DFT results

* Co3Cu [P-3m1], biaxial ε_∥ = -1.5%, (11-20) plane: MEAM (force field) cell volume per atom 11.1 Å^3/atom
* aluminum nitride [P63/mmc]: DFT (PBEsol) static relative permittivity 18.1; vs experiment: AlN (phase not stated): static permittivity = 8.5 (ceramic, liquid-phase sintered)
* CdPbS2 [P3m1]: PET-OMat-S (machine-learned potential) cell volume per atom 30.8 Å^3/atom
* 1T-HfS2 [P-3m1], -2% biaxial strain in the (0001) plane: PBE+D3(BJ) cell volume per atom 20.9 Å^3/atom
* SnMoS4 [P-6m2]: vdW-DF-C09 (remark: doubtful: the cell is unstable against strain in DFT) VRH shear modulus G 25.76 GPa, VRH Young's modulus 67.06 GPa, C11 185.8 GPa, C12 61.22 GPa, C13 13.37 GPa, C33 58.50 GPa
* ScGaAlN3 [P3m1]: MS2 conduction-band effective mass 0.48 m0
* HfVN2 [P3m1]: DFT (PBE) cell volume per atom 10.3 Å^3/atom
* ScAl2GaO6 [R3]: DFT (r2SCAN) cell parameter a 4.953 angstrom, unit-cell edge length c 13.52 angstrom, density ρ 4.591 g/cm³, average nearest-neighbor distance ⟨d_NN⟩ 1.898 angstrom
* VCuI2H [P2/m]: hybrid DFT (HSE06) net spin moment 0.00 Bohr magnetons per atom
* Ba2MnNiO6 [P4/mmm], -1% uniaxial deformation along [110]: DFT (PBE) mean density of states in a window of roughly ±0.2 eV centred on E_F 0.933 states/eV per atom, spin polarization ratio near the Fermi energy 0.12 %, maximum local spin moment 2.349 μ_B, E_strain 0.779 meV atom⁻¹, uniaxial stress (+ tensile, − compressive) -2.001 GPa
* Mg2Cu3O5 [Imm2]: DFT-LDA mean density of states in a window of roughly ±0.2 eV centred on E_F 0.778 states/eV per atom
* Sc3InAl2N6 [C2], -3% uniaxial deformation along [001]: PET-OMat-S (machine-learned potential) cell volume per atom 10.6 Å^3/atom
* CoNiO2 [R-3m], biaxial ε_∥ = +2.4%, (11-20) plane: DFT (PBEsol) mean density of states in a window of roughly ±0.2 eV centred on E_F 0.646 states/eV per atom, mean Fermi velocity ⟨v_F⟩ 1.351 10⁵ m/s, spin polarization ratio near the Fermi energy -97.56 %, maximum local spin moment 2.377 μ_B
* NbW2MoSi8 [P2/m], biaxial ε_∥ = +1%, (010) plane: PET-OMAD-S (machine-learned potential) cell volume per atom 13.8 Å^3/atom
* LaYGeI2 [R3m], +2% biaxial strain in the (0001) plane: DFT-LDA cell volume per atom 33.7 Å^3/atom
* TiSi2C3 [P3m1]: DFT-LDA mean density of states in a window of roughly ±0.2 eV centred on E_F 0.386 states/eV per atom
* tetragonal rutile tin dioxide, (001) plane strained biaxially by +3%, remaining dimensions unchanged: DFT (PBE) average nearest-neighbor distance ⟨d_NN⟩ 2.104 angstrom, shortest bond length from O to its first coordination sphere 2.104 angstrom, largest O–ligand distance in the first coordination shell 2.166 angstrom
* Rb2CsScF6 [I4/m]: DFT-LDA cell volume per atom 19.0 Å^3/atom
* Ta2MoHg [Fm-3m]: PET-OMAD-S (machine-learned potential) (remark: without LO-TO splitting) highest optical phonon frequency at Γ 178 cm-1
* Li9Si4 [P63/mmc]: MACE-MPA-0 (machine-learned potential) VRH shear modulus G 27.85 GPa, VRH Young's modulus 67.75 GPa, C11 82.08 GPa, C12 29.08 GPa, C13 4.58 GPa, C33 118.3 GPa
* TiSi [Cmmm], -1% uniaxial strain along [001]: DFT (PBEsol) cell volume per atom 14.1 Å^3/atom
* ordered In0.5Al0.5P [P3m1], biaxial ε_∥ = +2%, (11-20) plane: DFT (PBEsol) (remark: doubtful) relative permittivity ε_r (electronic contribution, averaged over directions) 9.557, polarization-averaged long-wavelength refractive index 3.091; vs experiment: In0.5Al0.5P (alloy, F-43m): refractive index = 2.9251 (film, at 1735.21 nm, spectroscopic ellipsometry at 1.735 µm)
* Ag2Li2Cl3Br [Pmm2]: DFT (PBE) density ρ 4.149 g/cm³, average nearest-neighbor distance ⟨d_NN⟩ 2.663 angstrom, cell parameter a 3.861 angstrom, b-axis lattice constant 5.495 angstrom, unit-cell edge length c 7.844 angstrom, mean distance d_avg of the 6 nearest atoms from the Li site 2.696 angstrom
* ordered WS0.75Se1.25 [P3m1], biaxial ε_∥ = -1%, (0001) plane: r2SCAN+D3(BJ) harmonic mean of the directional hole effective masses 0.872 m0, E_strain 3.457 meV atom⁻¹, average in-plane stress (tensile positive) -2.784 GPa
* rock-salt CsBr [Fm-3m]: DFT-LDA computed band gap 4.06 eV; vs experiment: CsBr (Pm-3m): band gap = 7.3 eV
* SrTi2SnS6 [P4/mmm], at 6 GPa: DFT (PBEsol) dilatation ΔV/V -6.066 %
* ScAl3O6 [Cm]: DFT (PBE) (remark: doubtful: it includes the strain energy of another functional's geometry) E_f -3.05 eV atom⁻¹
* ordered AlAs0.5Sb0.5 [P3m1]: DFT (PBE) frequency of the lowest Γ-point optical mode (negative values denote imaginary frequencies) 55.39 cm-1
* ordered CdS0.5Se0.5 [Cm], Cm-ordered, unlike-pair fraction 56%: WC relative energy taking the Cm atomic ordering with 44% unlike-species pairs as zero -1.918 meV atom⁻¹
* ordered Al0.25Ga0.75As [Cm]: DFT-LDA computed minimum direct band gap 0.653 eV; vs experiment: Al0.25Ga0.75As (alloy, F-43m): band gap = 1.81 eV (film, 300 K, direct, reflectivity)
* MgCo6P4 [P-6m2]: DFT (PBE) maximum local spin moment 0.000 μ_B
* Bi3Sb5 [R3m]: DFT (PBE) VRH shear modulus G 20.40 GPa, VRH Young's modulus 50.87 GPa, C11 81.69 GPa, C12 23.53 GPa, C13 20.37 GPa, C33 35.29 GPa